1. RuGa2 (space group Fddd): r2SCAN+rVV10 elongation of the Wulff shape 1.1, equilibrium crystal shape (ECS) flatness 1.02, largest {hkl} Wulff area fraction 29 %, mean surface energy of the equilibrium morphology 2.05 J/m2, ΔEf (5 nm particle) -0.233 eV/atom, ECS sphericity 0.96
2. CePdAs (space group P6_3/mmc): r2SCAN+rVV10 V/N 21.4 Å^3/atom
3. Ti3SiN (space group Cmcm), Pd_i defect: DFT (r2SCAN) (remark: with the framework broken) Pd binding energy (one added atom) -4.17 eV
4. LaAl12O19 (space group P6_3mc): DFT (r2SCAN) theoretical bandgap energy 0.00 eV
5. CuZn2AlSe4 (space group I-42m): HSE06 with spin-orbit coupling where it matters, averaged at 300 K, over all directions ⟨mh*⟩ (HSE06) 0.80 m0
6. double perovskite Ba2MnWO6 (space group Fm-3m), start: HSE06: spin-polarised G0W0 from HSE06 (with r2SCAN+U's spin-orbit coupling added) fundamental gap from one-shot GW on top of HSE06 including spin–orbit effects 3.91 eV, exchange splitting of the conduction band minimum from G0W0 on top of HSE06 including spin-orbit coupling 0.00 eV, onset of unoccupied d states measured from EC (G0W0+SOC, HSE06 starting point) 0.00 eV
7. Ca2Ni3O8 (space group C2/m), (31-1) facet, NSP calculation: r2SCAN+rVV10 surface energy σ 1.27 J/m2
8. Li3Ce4O4S4 (space group I-42m), (001) facet: DFT (r2SCAN) surface energy σ 0.81 J/m2
9. Ba5YO6 (space group C2/m): DFT (r2SCAN) net magnetic moment μ 0.00 μB per atom
10. orthorhombic Ba2SiO4: hybrid DFT (HSE06) net magnetic moment μ 0.00 μB per atom
11. RbAlS3 (space group Cc): hybrid DFT (HSE06) E_form -1.12 eV/atom
12. Cu2InGaSeS3 (space group P1): DFT (r2SCAN) theoretical bandgap energy 0.66 eV
13. RuIn2 (space group Fddd): DFT (r2SCAN) bulk modulus B 129 GPa
14. MgAl2GeN4 (space group Pmn2_1): hybrid DFT (HSE06) theoretical minimum direct energy gap 4.88 eV, theoretical energy gap including spin-orbit interaction 4.87 eV
15. La5V2O12 (space group C2): r2SCAN+U (remark: the magnetic order is undecided) net magnetic moment μ 0.05 μB per atom
16. ZnRuO4 (space group P2/c), F_i defect: DFT (r2SCAN) (remark: with one O atom pushed out of its site) volume change on inserting one F atom 15.9 Å3
17. C2H6O2Se (space group C2/c): r2SCAN+rVV10 volumetric mass density 2.23 g/cc, energy above the lowest-energy combination of other phases 388 meV per atom, crystal binding energy relative to isolated atoms 3.68 eV/atom
18. trirutile CrTa2O6 (space group P4_2/mnm): DFT (r2SCAN) bulk modulus B 226 GPa
19. CaNiGa6 (space group P4/mmm): DFT (r2SCAN) V/N 17.6 Å^3/atom
20. cubic Laves phase SrPd2 (space group Fd-3m): DFT (r2SCAN) V/N 20.2 Å^3/atom; vs lab value: volume = 19.77 Å³/atom (diffraction)
21. Pb (space group Fm-3m): DFT (PBEsol) G 12 GPa, modulus of elasticity in tension 34 GPa; vs lab value: shear modulus = 5.4 GPa (polycrystal, rolled), Young's modulus = 16 GPa
22. Mg16Sn8Ge8AsP31 (space group P1), (1-10) facet: DFT (r2SCAN) surface energy σ 0.80 J/m2
23. Hf7TiSn8O32 (space group Fmmm): r2SCANh theoretical bandgap energy 3.79 eV
24. Ga2As2Te5 (space group P-3m1): rev-vdW-DF2 E_form -0.09 eV/atom